{"formula": "Al₂Co₄OsCr", "sg": "R-3m", "xc": "DFT-LDA", "density of states N(E) averaged over approximately E_F ± 0.2 eV [states/eV per atom]": 0.898, "spin polarization near the Fermi level [%]": 39.33, "maximum local spin moment [μ_B]": 1.937}
{"formula": "ScAuGa", "sg": "P-6m2", "xc": "OFR2", "R(589 nm) [%]": 50.76, "n at 589 nm": 2.765, "extinction coefficient k at 589 nm": 2.879, "n at 193 nm": 1.409, "extinction coefficient k at 193 nm": 2.203}
{"formula": "B2 CoTi", "sg": "Pm-3m", "xc": "r2SCAN meta-GGA", "density of states N(E) averaged over approximately E_F ± 0.2 eV [states/eV per atom]": 0.615, "mean carrier speed at the Fermi energy [10⁵ m/s]": 4.101, "spin polarization near the Fermi level [%]": 66.20, "shear modulus (VRH average) [GPa]": 88.00, "E_VRH [GPa]": 223.0, "elastic constant C11 [GPa]": 274.4, "experiment": "shear modulus 54 GPa, Young's modulus 143 GPa, C11 203 GPa (rectangular parallelepiped resonance)"}
{"formula": "Pd₂Si₅GeP₄", "sg": "P1", "case": "-4.5% uniaxial strain along [010]", "xc": "CHGNet 0.3.0 (machine-learned potential)", "atomic volume [Å³ per atom]": 17.7}
{"formula": "NaZnAsO4", "sg": "I-4", "xc": "r2SCAN meta-GGA", "remark": "doubtful", "reciprocal of the direction-averaged inverse hole effective mass [m0]": 2.930}
{"formula": "Pt₄S₅Te₃", "sg": "Pm", "case": "+1.5% shear strain between [100] and [010]", "xc": "HSE06+D3(BJ)", "density of states N(E) averaged over approximately E_F ± 0.4 eV [states/eV per atom]": 0.140}
{"formula": "C₆H₁₂S₂", "sg": "P-1", "xc": "HSE06+D3", "calculated bandgap energy [eV]": 3.39}
{"formula": "Al₄GaY₂Si", "sg": "Amm2", "case": "-0.75% biaxial strain in the (001) plane", "xc": "HSE06 hybrid DFT", "atomic volume [Å³ per atom]": 18.9}
{"formula": "CoRhMo", "sg": "P2₁/m", "xc": "DFT (PBEsol)", "K_0 [GPa]": 291}
{"formula": "Cu3Ga", "sg": "Pm-3m", "xc": "HISS", "density of states N(E) averaged over approximately E_F ± 0.2 eV [states/eV per atom]": 0.223, "mean carrier speed at the Fermi energy [10⁵ m/s]": 13.98, "shear modulus (VRH average) [GPa]": 37.14, "E_VRH [GPa]": 101.6, "elastic constant C11 [GPa]": 139.8, "elastic constant C12 [GPa]": 121.7}
{"formula": "Ta2Al3Ti2", "sg": "R-3m", "xc": "PET-OMat-S (machine-learned potential)", "softest optical mode frequency at q = 0 (negative if unstable) [cm⁻¹]": 87.47}
{"formula": "Se₃S₂", "sg": "Cc", "xc": "vdW-DF-cx", "effective mass of electrons [m0]": 0.72}